First-principles data

Experimentally, Co2TiAl (Fm-3m) has a formation enthalpy of -220 kJ/mol (powder, 298 K, high-temperature direct synthesis calorimetry). Calculations on Heusler Co2TiAl (space group #225) with DFT-PBE yield a ΔH_f of -0.6 eV atom⁻¹.
Calculations on K2UTcO6 (space group #225) with hybrid DFT (HSE06) yield a ΔH_f of -2.4 eV atom⁻¹.
With r2SCAN+U, we obtain for MnVF6 (space group #102) a ΔH_f of -3.0 eV atom⁻¹.
With DFT-PBE, we obtain for Th2Pt2In (space group P4/mbm) a ΔH_f of -1.1 eV atom⁻¹.
With DFT (r2SCAN), we obtain for Ru2TiIn (space group Fm-3m) a ΔH_f of -0.4 eV atom⁻¹.
With DFT-PBE, we obtain for TiRuP (space group #189) a ΔH_f of -1.0 eV atom⁻¹.
With DFT (r2SCAN), we obtain for Zr2Ni3Si (space group P63/mmc) a ΔH_f of -0.6 eV atom⁻¹.
With r2SCAN+U, we obtain for O3-LiVO2 a ΔH_f of -2.5 eV atom⁻¹.